First-principles data

compound; space group; system; functional; remark; result; measured
rutile germania; -; -; r2SCAN meta-GGA; -; "elastic constant C33 577.4 GPa; elastic constant C44 159.1 GPa; Poisson's ratio (Hill average) 0.252; longitudinal speed of sound in a polycrystal 8.592 km/s; transverse speed of sound in a polycrystal 4.951 km/s; elastic Debye temperature 777.0 K"; C33 = 599.4 GPa (single crystal, ultrasonics), C44 = 161.5 GPa (rutile structure, 298 K), Poisson's ratio = 0.256 (rutile, 293 K, Hill average of single-crystal elastic constants, ultrasonic pulse), longitudinal speed of sound = 8.56 km/s (rutile, 298 K), transverse speed of sound = 4.9 km/s (rutile, 298 K), Debye temperature = 870 K (tetragonal)
zinc blende gallium(III) arsenide; -; +1% uniaxial strain along [111]; GGA-PBEsol; -; "lattice constant a 5.673 Å; density 5.263 g/cm³; mean distance to the nearest neighbour 2.453 Å; shortest distance from Ga to its first shell of neighbours 2.453 Å; longest distance from Ga to its first shell of neighbours 2.465 Å; mean transverse strain -0.178 %"; unstrained GaAs (zincblende, F-43m): a = 5.646 Å (298 K), density = 5.316 g/cm³ (300 K)
SnGeO4; #65; at 7.5 GPa; r2SCAN+rVV10; -; lowest optical phonon at the zone centre (negative if imaginary) 97.43 cm⁻¹; -
ZrAlC2; #123; -; GGA-PBE; -; lowest optical phonon at the zone centre (negative if imaginary) 88.13 cm⁻¹; -
Ti2PtPdSi4; #6; -1% uniaxial strain along [010]; r2SCAN meta-GGA; -; calculated band gap 0.00 eV; -
Ba3HfSn2O9; #123; -; SevenNet-0 (machine-learned potential); -; formation energy -2.63 eV/atom; -
SiGe7; #25; -; DFT-LDA; -; volume 22.2 Å³/atom; -
HfZr6TiN8; #10; +3% uniaxial strain along [010]; SevenNet-l3i5 (machine-learned potential); -; "energy relative to the unstrained cell 9.235 meV/atom; uniaxial stress, positive in tension 8.219 GPa"; -
Al2NTe; #166; -; PET-OMat-S (machine-learned potential); without LO-TO splitting; highest zone-center phonon 333 cm-1; -
HfSnO4; #115; at 20 GPa; HSE06 hybrid DFT; -; calculated smallest direct gap 4.129 eV; -
Ga6InAlN8; #111; -; PET-OMAD-S (machine-learned potential); -; volume 11.7 Å³/atom; -
In3GaP4; #25; +3% biaxial strain in the (001) plane; GW (G0W0 from PBE); -; calculated band gap 1.04 eV; In0.75Ga0.25P (P63mc): band gap = 1.6 eV (nanostructure, 10 K, photoluminescence assigned to band-to-band emission)